Calculated properties

MGGAC gives cubic potassium tantalum oxide (initialized in Pm-3m symmetry) a computed smallest valence-to-conduction band gap at the same k-point of 3.407 eV. When KTaO3 (Pm-3m) is measured, the smallest direct gap is 4.35 eV (single crystal, spectroscopic ellipsometry).